First-principles data

## tetragonal Na3PS4 (space group P-421c)
DFT-HSE06 results
atomic volume: 22 Å³/atom
measured: volume = 21.44 Å³/atom (300 K, diffraction)

## hexagonal YOs3Be2Al6 (space group P6/mmm, No. 191), (20-21) surface
DFT-r2SCAN results
E_surf: 1.6 J/m^2

## hexagonal NaW3Se3 (space group P6_3/m, No. 176)
r2SCAN+rVV10 results
bulk elastic modulus: 48 GPa

## rhombohedral MgHfI3Cl3 (space group R3, No. 146)
r2SCAN+rVV10 results
atomic volume: 32 Å³/atom

## hexagonal Zr5CN4 (space group P6_3/mmc, No. 194), element: N
r2SCAN, initial state alone results
mean N 1s core-electron binding energy (CEBE) neglecting final-state effects: 397.16 eV
maximum N 1s BE difference between sites (initial-state estimate): 0.17 eV

## triclinic Ba6Mg19In4 (space group P1, No. 1)
DFT-r2SCAN results
atomic volume: 29 Å³/atom

## trigonal Sm18Si4As17 (space group P-3m1, No. 164)
DFT-r2SCAN results
formation energy from the elements: -1.6 eV atom⁻¹

## rhombohedral Ba3Y2O6 (space group R-3c, No. 167)
DFT-r2SCAN results
bulk elastic modulus: 81 GPa

## monoclinic ScTa5C6 (space group C2/m, No. 12), (1 0 -1) surface
DFT-r2SCAN results
E_surf: 1.7 J/m^2

## hexagonal U3ScSb5 (space group P6_3/mcm, No. 193)
r2SCAN+rVV10 results
formation energy from the elements: -0.8 eV atom⁻¹

## Mg8OsAu8Sn10 (space group I-4m2)
DFT-PBEsol results
D_calc: 8.73 g/cm^3
DOS at the Fermi level: 0.42 per eV per atom

## tetragonal MgCdS2 (space group P4/mmm, No. 123)
r2SCAN+rVV10 results
formation energy from the elements: -1.2 eV atom⁻¹

## monoclinic K5SnO3 (space group C2/m, No. 12)
r2SCAN+rVV10 results
calculated energy gap: 0.0 eV

## MgAl6SiAs8 (space group P-42m)
DFT-HSE06 results
calculated fundamental gap including spin–orbit effects: 1.94 eV

## trigonal GeSb4Te4 (space group P-3m1, No. 164)
r2SCAN+D4 results
atomic volume: 31 Å³/atom

## trigonal K5Pd7Sc5Te19 (space group P3m1, No. 156)
DFT-PBEsol results
formation energy from the elements: -0.8 eV atom⁻¹